Simulation summary

Y₂BaS₃ in P3̄m1, No. 164; MACE-MPA-0 (machine-learned potential); formation energy -2.0 eV per atom
AuNiBaP in P4/nmm, No. 129; HSE (remark: doubtful: it includes the strain energy of another functional's geometry); formation energy -0.7 eV per atom
CdSiP₂ in I4̄2d, No. 122, Gd(Cd) center, 1 of 8 replaced; HSE; calculated widest gap near the Fermi level 1.729 eV; calculated gap between filled and empty levels 0.000 eV; vs expt.: undoped CdSiP2 (I-42d): band gap = 2.2 eV
BaCdOPo in P63mc, neutral O vacancy, 32-atom cell; r2SCANh; calculated widest gap near the Fermi level 1.628 eV; calculated gap between filled and empty levels 1.628 eV
CaNiAgGe in P4/nmm, (101) surface, 11.0 Å film; HSE (remark: doubtful: it includes the strain energy of another functional's geometry); surface energy 0.5 J/m²
Y3ScIn4 in P4/mmm, (110) surface, 7.7 Å film; HSE12s; density of states within about 0.2 eV of the Fermi level 0.829 states/eV per atom
Sc6NiGa2 in P-62m, neutral Sc vacancy (14-fold site), 27-atom cell; GGA-PBEsol; density of states within about 0.4 eV of the Fermi level 1.242 states/eV per atom; largest spin moment on one atom 0.000 μB
Cu₁₀Pt₂PdCo in Pm, No. 6; MACE-MPA-0 (machine-learned potential); transverse speed of sound in a polycrystal 2.344 km/s; elastic Debye temperature 333.2 K
PbN₃Cl in P2₁/m, No. 11; DD-r2SCANH; calculated widest gap near the Fermi level 4.423 eV; calculated gap between filled and empty levels 4.423 eV
CsCrTe2 in R3m, neutral Te vacancy (site 1 of 2), 28-atom cell, from the pure elements; HSE (remark: doubtful: it includes the strain energy of another functional's geometry); formation energy 1.8 eV
Zn₉Mg₂Ca in C2/m, No. 12, (100)-oriented surface, t_film = 12.7 Å; HSEsol; calculated band gap 0.0 eV
stillwellite-type SrBPO₅, neutral V(O) center (next to 2 B), 24 atoms/cell; RS-DDH; calculated widest gap near the Fermi level 7.751 eV; calculated gap between filled and empty levels 7.751 eV
rhombohedral BaBiO3 in R-3, Cu substituting for Bi (site 2 of 2), 1 in 6; r2SCAN+rVV10 (remark: doubtful: the moment doesn't fit the electron count, so bands are partly filled on this k-mesh); net spin moment of the cell 0.729 μB; largest spin moment on one atom 0.602 μB
Zr₂ScAs in Cmcm, No. 63, Sb(As) center, 1 of 6 replaced; DFT-LDA; density of states within about 0.4 eV of the Fermi level 0.926 states/eV per atom
ZrGa2Al3 in C2/c, (001) surface, 7.8 Å film; r²SCAN; density of states within about 0.2 eV of the Fermi level 0.298 states/eV per atom
ReSTe in P1̄, No. 2; PET-MAD-S 1.6+D3(BJ) (machine-learned potential); volume 22 Å³ per atom; vs expt.: ReSTe (F-43m): volume = 21.19 Å³/atom (diffraction)
Zn₆Zr₅Y in Immm, No. 71; GGA-PBEsol; elastic Debye temperature 299.1 K
Fe₂Cu₂Sr₃As₄ in P3̄m1, No. 164, neutral Fe(Cu) center, 33 atoms/cell; PBEsol+DMFT; largest lasting moment of a d shell in the paramagnet 2.634 μB; largest instantaneous moment of a d shell 2.811 μB
Al₂Zn₂Mg in I4/mmm, No. 139, (100)-oriented surface, t_film = 7.7 Å; TM (remark: doubtful); density of states within about 0.2 eV of the Fermi level 0.415 states/eV per atom
ordered ReS₀.₅Se₁.₅ in P1̄, No. 2, freestanding sheet, 2L; HSE06+D3; calculated smallest direct gap 1.929 eV
BaNiF6 in R-3m, (11-20) surface, 7.3 Å film; HISS+SOC; calculated band gap 5.1 eV
Al₂B₄N₅As in Cm, No. 8, Ga(Al) center (site 1 of 2), 1 of 8 replaced; HSEsol; calculated widest gap near the Fermi level 0.547 eV; calculated gap between filled and empty levels 0.547 eV
AuNb₂Ta₃ in Cmmm, No. 65; HSEsol; calculated band gap 0.0 eV
Ti5RuFe4 in P4/mmm, (110) surface, 6.3 Å film; GGA-PBEsol; surface energy 2.9 J/m²
AuPd₈Sr₃ in C2/m, No. 12, neutral Sr(Pd) center (7-fold site), vs. pure elements, 36 atoms/cell; HSE (remark: doubtful: it includes the strain energy of another functional's geometry); formation energy 0.7 eV
Rh₃ZrY₂ in P3̄m1, No. 164, (101̄0)-oriented surface, t_film = 16.3 Å; PET-OMat-S (machine-learned potential); surface energy 1.2 J/m²
AgCu2GaS4 in Pmn21; r²SCAN; density of states within about 0.4 eV of the Fermi level 0.648 states/eV per atom
CaBiO3 in P21/c, (010) surface, 12.0 Å film; r2SCAN+D3(BJ); surface energy 0.8 J/m²
Sc₈Se in P6̄2m, No. 189, neutral Scᵢ center, 27-atom simulation cell, Se-rich chemical potentials; vdW-DF3-opt2 (remark: doubtful: it includes the strain energy of another functional's geometry); formation energy 2.7 eV
4Hb-TaSe2 in P63/mmc; r2SCAN+D3(BJ); lattice constant a 3.467 Å; lattice constant c 25.18 Å; vs expt.: a = 3.46, c = 25.188 Å (4Hb)
MgAg2SnTe4 in I-42m; HSE12s; calculated band gap 0.9 eV
Y2Sc3InN6 in Pm, neutral Y vacancy (site 1 of 2), 24-atom cell, from the pure elements; LAK (remark: doubtful: it includes the strain energy of another functional's geometry); formation energy 9.0 eV